Computed values

compound; space group; system; method; remark; result; experiment
Ta2InC; R3m; -; r2SCAN+rVV10; -; "density of states within about 0.2 eV of the Fermi level 0.377 states/eV per atom; mean Fermi velocity 5.276 10⁵ m/s"; -
KLiBe2Sb2; P-3m1; -; GGA-PBEsol; -; formation energy -0.24 eV per atom; -
Sn2TiSe6; C2/m; -; vdW-DF2; -; volume 28.3 Å³ per atom; -
Hf2Ti2In; Immm; -; r²SCAN; -; volume 20.1 Å³ per atom; -
AgCuF6; R-3; +2.4% (11-20) biaxial strain; r²SCAN; -; lowest optical phonon at the zone centre (negative if imaginary) 116.0 cm⁻¹; -
CaAgGe; P63/mmc; -; GGA-PBEsol; -; bulk modulus 57 GPa; -
Mg6Al2N; Fm-3m; using the Mg6In2N cell parameters; PET-OMAD-S (machine-learned potential); -; lowest optical phonon at the zone centre (negative if imaginary) 99.59 cm⁻¹; -
NaMgLaAg; F-43m; -; HSE; -; calculated band gap 0.00 eV; -
Co2HfV; P4/mmm; -; rev-vdW-DF2; -; volume 13.7 Å³ per atom; -
BaRh; P63/mmc; -; HSE; -; lowest optical phonon at the zone centre (negative if imaginary) 35.54 cm⁻¹; -
MgCdZnS3; P3m1; -1.2% biaxial strain in the (0001) plane; rVV10; -; calculated smallest direct gap 1.555 eV; -
ordered In0.75Al0.25As; P3m1; -; MGGAC; -; calculated band gap 1.48 eV; -
Rb3ClI2; Immm; -; DD-RSH-CAM; -; calculated band gap 6.72 eV; -
BiP3S2Te4; R3m; -; HSE06+D3(BJ); doubtful: the gap is so narrow that the bands may be inverted; mean electron effective mass 0.08 electron masses; -
Sr2Mg2Zn2Si3Ge; C2; -; r²SCAN; -; formation energy -0.39 eV per atom; -
TiMoSi2; Immm; -; MACE-MPA-0 (machine-learned potential); -; formation energy -0.39 eV per atom; -
ScZn3InO6; R3m; -; r²SCAN; -; mean electron effective mass 0.32 electron masses; -
2H-NbS2; P63/mmc; (0001) plane strained biaxially by +2.4%, remaining dimensions unchanged; r2SCAN+D3(BJ); -; "density of states within about 0.2 eV of the Fermi level 0.990 states/eV per atom; energy relative to the unstrained cell 17.63 meV/atom; mean in-plane stress, positive in tension 5.646 GPa"; -
KNbTe2; P-6m2; -; DFT-LDA; -; calculated band gap 0.49 eV; -
YAu4In; Cmmm; -; SOGGA11; -; calculated band gap 0.00 eV; -
CaLa2GeN; P4/mmm; -; r²SCAN; -; "density 5.530 g/cm³; mean distance to the nearest neighbour 2.663 Å; lattice constant a 5.025 Å; lattice constant c 4.811 Å; mean distance from the Ge site to its 12 nearest neighbours 3.503 Å"; -
Nb3Sb; Pm-3n; -; DFT-LDA; -; volume 17.6 Å³ per atom; volume = 18.24 Å³/atom (diffraction)
MAX-phase Nb2GaC; -; +1.5% (0001) biaxial strain; MACE-MPA-0 (machine-learned potential); -; lowest optical phonon at the zone centre (negative if imaginary) 82.45 cm⁻¹; -
MoPd3Se8; R-3; -; SevenNet-l3i5 (machine-learned potential); -; formation energy -0.26 eV per atom; -
MnGaO3; P63/mmc; using the NiGaO3 cell parameters; PBEsol+SOC; -; "density of states within about 0.2 eV of the Fermi level 0.269 states/eV per atom; largest spin moment on one atom 3.726 μB; largest orbital moment on one atom, in size 0.015 μB"; -
RuPt2Au; P4/mmm; -; HSE; -; "density of states within about 0.2 eV of the Fermi level 0.730 states/eV per atom; mean Fermi velocity 4.802 10⁵ m/s"; -
BaSr3SiGe3; Pmm2; -; r2SCAN+SOC; -; density of states within about 0.2 eV of the Fermi level 0.280 states/eV per atom; -
MgPb4S5; Immm; -; r²SCAN; -; calculated band gap 0.74 eV; -
Zn5Se3STe; Cm; -; evGW0@r2SCAN; -; calculated smallest direct gap 2.447 eV; -
tetragonal YNbO4; -; (001) plane strained biaxially by +2.4%, remaining dimensions unchanged; r²SCAN; without LO-TO splitting; highest zone-center phonon frequency 782 cm⁻¹; unstrained YNbO4 (M fergusonite (monoclinic), C2/c): highest zone-centre phonon = 815 cm⁻¹ (powder, Raman-active modes only, Raman spectroscopy)
Zn2SiGeN4; Pc; -; GGA-PBEsol; -; "longitudinal speed of sound in a polycrystal 7.808 km/s; transverse speed of sound in a polycrystal 4.410 km/s; elastic Debye temperature 661.2 K"; -
Zn3Se2Te; P3m1; -; PET-OMat-S (machine-learned potential); -; "elastic constant C44 20.98 GPa; Poisson's ratio (Hill average) 0.290; longitudinal speed of sound in a polycrystal 3.964 km/s; transverse speed of sound in a polycrystal 2.154 km/s; elastic Debye temperature 242.8 K"; -